Computed values

O4SiZn2 phase III, +0.5% (010) biaxial strain by DD-PBE0 → theoretical band gap 6.31 eV [observed: unstrained O4SiZn2 (willemite, R-3): band gap = 5.4 eV]
C2NNbZr2 (I4/mmm) by r2SCAN meta-GGA → theoretical band gap 0.00 eV
C5SiV4W2 (P3m1) by HSE06 hybrid DFT → theoretical band gap 0.00 eV
3R-MoSSe (R3m), at a pressure of 6 GPa by DD-RSH-CAM → theoretical band gap 0.93 eV [observed: MoSSe (Janus 1H monolayer, P3m1): optical gap = 1.75 eV (monolayer, 77 K, photoluminescence)]
ordered Cd0.5Mg0.5Se0.5Te0.5 (I2_12_12_1) by r²SCANh → theoretical band gap 2.29 eV
AuBiS2 (R-3m), -0.75% (0001) biaxial strain by HSE06 hybrid DFT → theoretical band gap 1.33 eV
InAlAsSb (Pmm2), at 0.5 GPa by HSE06 hybrid DFT → theoretical band gap 0.85 eV
PdRh2 (Immm) by HSE12s → theoretical band gap 0.00 eV